compound & symmetry & system & method & result & measured \\
\hline
ordered CuAl$_{0.5}$Ga$_{0.5}$Se$_{2}$ & I$\bar{4}$, no. 82 & - & PBEsol & hole effective mass m$_{h}$* harmonically averaged over directions 0.209 m_0; median photon energy of the optical transitions 4.009 eV & - \\
B$_{5}$AlP$_{5}$As & P3m1, no. 156 & - & LDA & mean density of states in a window of roughly ±0.4 eV centred on E$_{F}$ 0.103 states/eV per atom & - \\
Hf3RhMn2Al3 & P-62m & - & rev-vdW-DF2 & mean density of states in a window of roughly ±0.2 eV centred on E$_{F}$ 0.823 states/eV per atom; DOS spin polarization near E$_{F}$ -5.17 %; maximum atom-resolved spin moment 1.776 μB & - \\
Cu3FeSe2S2 & Cmm2 & - & PET-OMat-S (machine-learned potential) & atomic volume 20.6 Å3/atom & - \\
thortveitite-type Sc2Ge2O7 & C2/m & - & r2SCAN & enthalpy of formation -2.79 eV atom⁻¹ & - \\
C$_{2}$N$_{2}$Se$_{3}$ & Pnma, no. 62 & - & LDA & atomic volume 19.1 Å3/atom & volume 21.32 Å³/atom (125 K, diffraction) \\
BaFe2SnO6 & P4/mmm & - & MACE-MPA-0 (machine-learned potential) & lowest optical phonon frequency at Γ (imaginary shown as negative) -179.1 cm-1 & - \\
Co3Al5 & Cmmm & - & PBEsol & atomic volume 12.2 Å3/atom & - \\
lanthanum nickel oxide (La$_{4}$NiO$_{8}$) & Cmmm, no. 65 & - & HSEsol & calculated band gap 2.02 eV & - \\
Cd$_{2}$Al$_{2}$Se$_{3}$Te$_{2}$ & P$\bar{3}$m1, no. 164 & - & rev-vdW-DF2 & average electron effective mass 0.31 m_0 & - \\
strontium telluride (SrTe$_{3}$) & P$\bar{4}$2$_{1}$m, no. 113 & - & r2SCAN & enthalpy of formation -0.93 eV atom⁻¹ & - \\
platinum zinc indium silicide (Pt$_{2}$Zn$_{4}$InSi) & P$\bar{6}$m2, no. 187 & - & HSE06 & mean density of states in a window of roughly ±0.2 eV centred on E$_{F}$ 0.145 states/eV per atom & - \\
Fe-Co-Pd compound Fe$_{2}$Co$_{7}$Pd$_{3}$ & Cm, no. 8 & - & EAM (force field) & incompressibility 171 GPa & - \\
Ba$_{3}$Be$_{3}$As$_{2}$PH$_{3}$ & R3, no. 146 & +0.8% biaxial strain in the (10-10) plane & r2SCAN & atomic volume 18.4 Å3/atom & - \\
sodium aluminum selenide (NaAlSe$_{2}$) & I$\bar{4}$2d, no. 122 & +1.6% uniaxial strain along [110], other dimensions held & HSE06 & mean nearest-neighbour distance 2.530 Å; minimum first-shell distance around Na 2.929 Å; longest Na bond length in the first coordination shell 2.933 Å & - \\
Al2Ga2Sb3As & P3m1 & - & HSE06 & onset energy of strong light absorption (abs. coeff. 10/μm) 2.383 eV; 589 nm reflectivity 35.17 %; index of refraction n for 589 nm light 3.902; extinction coefficient k at 589 nm 0.213; index of refraction n for 193 nm light 1.062; extinction coefficient k at 193 nm 2.561 & - \\